{"compound": "LaVO3", "space_group": "P21/c", "method": "r2SCAN+U", "La root mean square displacement (1D RMSD) at 0 K [Å]": 0.034, "V root mean square displacement (1D RMSD) at 0 K [Å]": 0.036, "O root mean square displacement (1D RMSD) at 0 K [Å]": 0.058}
{"compound": "post-perovskite MgGeO3", "space_group": "Cmcm", "system": "at 300 K", "method": "r2SCAN", "median v_g (heat carriers, lowest-κ direction) [km/s]": 3.3, "median relaxation time of heat-carrying phonons along the lowest-κ direction [ps]": 2.9}
{"compound": "Hf", "space_group": "P63/mmc", "method": "r2SCAN", "Drude plasma frequency in the a direction [eV]": 4.8, "plasma energy along the c axis [eV]": 3.6}
{"compound": "MoTe2", "space_group": "P-6m2", "method": "r2SCAN and r2SCAN+rVV10", "high-frequency dielectric constant ε_∞": 13.0, "ionic permittivity": 0.97, "refractive index n": 3.61, "birefringence δ": 1.832, "normal-incidence reflectivity from ε_∞": 0.320, "electronic contribution to the polarizability [Å³ per formula unit]": 16.2, "lab value": "MoTe2 (2H, P63/mmc): electronic permittivity = 8.4 (along c, 77 K, derived from reflectance at 1.6 um, liquid-nitrogen temperature), refractive index = 3.3 (at 1550 nm, along c, spectroscopic ellipsometry); MoTe2 (P63/mmc): size of the birefringence = 1.54 (roughly, negative, for light of 1,550 nm, by spectroscopic ellipsometry, on exfoliated multilayer flakes)"}
{"compound": "W2N", "space_group": "P6_3/mmc", "method": "r2SCAN", "linear thermal expansion coefficient α_a at 300 K [ppm/K]": 6.0, "b-axis CTE at 300 K [ppm/K]": 6.0, "axial thermal expansivity α_c at 300 K [ppm/K]": 2.1}
{"compound": "LaTaON2", "space_group": "Pmc2_1", "method": "r2SCAN", "remark": "without LO-TO splitting", "highest phonon wavenumber at q = 0 (without LO–TO splitting) [cm-1]": 925}
{"compound": "MgNiCoF6", "space_group": "P-31c", "system": "T/K = 600", "method": "r2SCAN+U", "median heat-carrier MFP [nm]": 12, "median group velocity of heat-carrying phonons [km/s]": 3.1, "median lifetime of heat-carrying phonons [ps]": 3.6}
{"compound": "TiVF6", "space_group": "R-3", "system": "T/K = 300", "method": "r2SCAN+U", "percentage ratio of third-order to harmonic forces under classical thermal sampling": 21, "four-phonon percentage of the total scattering rate of heat-carrying phonons": 14, "percentage contribution of tunneling to thermal conductivity": 6}
{"compound": "NiCuZn2", "space_group": "P4/mmm", "method": "r2SCAN", "electron-phonon coupling strength": 0.21, "relative contribution of the three lowest phonon branches to λ [%]": 44, "superconducting critical temperature T_c [K]": 0.00, "superconducting critical temperature T_c (anisotropic calculation) [K]": 0.00, "electronic heat capacity coefficient renormalised by electron-phonon coupling [mJ/(K² mol of formula units)]": 4.6, "DOS at E_F summed over both spin channels [per eV per atom]": 0.40}
{"compound": "CaZrO3", "space_group": "Cmcm", "system": "conduction electrons", "method": "r2SCAN + spin-orbit coupling", "300 K Seebeck coefficient when doped to 1e+18 carriers per cubic centimeter [μV K⁻¹]": -469, "300 K Seebeck coefficient when doped to 1e+19 carriers per cubic centimeter [μV K⁻¹]": -274, "300 K Seebeck coefficient when doped to 1e+20 carriers per cubic centimeter [μV K⁻¹]": -107, "300 K Seebeck coefficient when doped to 1e+21 carriers per cubic centimeter [μV K⁻¹]": -37}
{"compound": "Pb2VO2F5", "space_group": "P-1", "system": "electrons", "method": "HSE06 + spin-orbit coupling", "maximum power factor per unit relaxation time (PF/τ) at 300 K [×10¹⁰ W/(m K² s)]": 7.5, "maximum power factor per unit relaxation time (PF/τ) at 600 K [×10¹⁰ W/(m K² s)]": 8.7, "maximum power factor per unit relaxation time (PF/τ) at 900 K [×10¹⁰ W/(m K² s)]": 8.3}
{"compound": "Rb2Hg2PdBr8", "space_group": "C2/m", "method": "r2SCAN + spin-orbit coupling", "remark": "The undoped crystal's own electrons and holes change the coefficient by 10 μV/K or more up to 10¹⁸ per cm³ at 900 K, and the second set's often at heavier doping and lower temperature too. Those values hang on the gap, and on giving electrons and holes the same relaxation time. r2SCAN usually makes a gap too narrow. HSE06 gives these bands a gap of 2.71 eV; The holes are so heavy that they may hop rather than move in bands, which the calculation assumes", "σ/τ at zero doping and T = 900 K [×10¹⁸ per Ω m s]": 0.00084}
{"compound": "TiP2S8", "space_group": "P-4n2", "method": "r2SCAN+rVV10", "remark": "without LO-TO splitting", "highest phonon wavenumber at q = 0 (without LO–TO splitting) [cm-1]": 656}
{"compound": "Sr3Zn2P4", "space_group": "C2/m", "method": "HSE06 + spin-orbit coupling", "intrinsic carrier density at 300 K [cm^-3]": 1.1e+17, "intrinsic carrier density at 600 K [cm^-3]": 3.9e+18, "intrinsic carrier density at 900 K [cm^-3]": 1.6e+19}
{"compound": "In2AlSb3", "space_group": "I-4m2", "method": "r2SCAN+rVV10 and r2SCAN", "Fröhlich coupling constant α for electrons": 0.049, "binding energy of the electron polaron [meV]": 1.2, "electron polaron effective mass [m_0]": 0.047, "Fröhlich coupling constant α for holes": 0.112, "hole polaron binding energy [meV]": 2.8, "polaron mass for holes [m_0]": 0.26}
{"compound": "CsNdHgSe3", "space_group": "Cmcm", "method": "r2SCAN+rVV10", "vibrational free energy at 50 K [meV atom⁻¹]": 17, "vibrational free energy at 100 K [meV atom⁻¹]": 9, "vibrational free energy at 200 K [meV atom⁻¹]": -23, "vibrational free energy at 298 K [meV atom⁻¹]": -66, "vibrational free energy at 600 K [meV atom⁻¹]": -243, "vibrational free energy at 1000 K [meV atom⁻¹]": -537}
{"compound": "Ca4Ru6O19", "space_group": "I23", "method": "r2SCAN", "remark": "without LO-TO splitting", "highest phonon wavenumber at q = 0 (without LO–TO splitting) [cm-1]": 721}
{"compound": "SrCaZnSbP", "space_group": "Cmc2_1", "method": "r2SCAN + spin-orbit coupling", "remark": "The undoped crystal's own electrons and holes change the coefficient by 10 μV/K or more up to 10¹⁸ per cm³ at 600 K and up to 10¹⁹ at 900 K, and the second set's often at heavier doping and lower temperature too. Those values hang on the gap, and on giving electrons and holes the same relaxation time. r2SCAN usually makes a gap too narrow. HSE06 gives these bands a gap of 0.61 eV", "S (undoped, 300 K) [μV K⁻¹]": 258, "S (undoped, 600 K) [μV K⁻¹]": 143, "S (undoped, 900 K) [μV K⁻¹]": 103}
{"compound": "AgCrSnS4", "space_group": "Imma", "method": "r2SCAN", "maximum phonon frequency [cm-1]": 368, "centroid of the phonon DOS [cm-1]": 213, "Debye temperature from the first moment of the phonon density of states [K]": 408, "largest phonon band gap [cm-1]": 0, "zero-point energy [meV atom⁻¹]": 39.6, "constant-volume specific heat capacity at 298 K [kJ/(kg K)]": 0.388}
{"compound": "Li2ZnCl4", "space_group": "Fd-3m", "method": "r2SCAN", "vibrational free energy at 50 K [meV atom⁻¹]": 34, "vibrational free energy at 100 K [meV atom⁻¹]": 31, "vibrational free energy at 200 K [meV atom⁻¹]": 13, "vibrational free energy at 298 K [meV atom⁻¹]": -15, "vibrational free energy at 600 K [meV atom⁻¹]": -142, "vibrational free energy at 1000 K [meV atom⁻¹]": -371}
{"compound": "CaNi2F6", "space_group": "P-31m", "method": "r2SCAN+U and HSE06", "static ε_r": 5.5}
{"compound": "CaAlB3O7", "space_group": "Cmme", "system": "conduction electrons", "method": "HSE06 + spin-orbit coupling", "300 K Seebeck coefficient when doped to 1e+18 carriers per cubic centimeter [μV K⁻¹]": -467, "300 K Seebeck coefficient when doped to 1e+19 carriers per cubic centimeter [μV K⁻¹]": -273, "300 K Seebeck coefficient when doped to 1e+20 carriers per cubic centimeter [μV K⁻¹]": -108, "300 K Seebeck coefficient when doped to 1e+21 carriers per cubic centimeter [μV K⁻¹]": -33}
{"compound": "Ag3PSe4", "space_group": "I-42m", "method": "HSE06 + spin-orbit coupling", "S_a (undoped, 900 K) [μV K⁻¹]": -454, "S_c (undoped, 900 K) [μV K⁻¹]": -545}
{"compound": "inverse weberite MnGaF5·2H2O", "method": "r2SCAN+U and HSE06", "static ε_r": 6.3}